Simulation summary

MgHfO$_3$ (magnesium hafnate) (space group R$\bar{3}$, rhombohedral)
functional: r²SCAN
V/N: 11 Å³ per atom

barium manganese oxide Ba$_2$MnO$_3$ (space group P$\bar{3}$m1, trigonal)
functional: PET-OMat-S (machine-learned potential)
V/N: 18 Å³ per atom
experiment: Ba2MnO3 (Cc): volume = 17.88 Å³/atom (diffraction)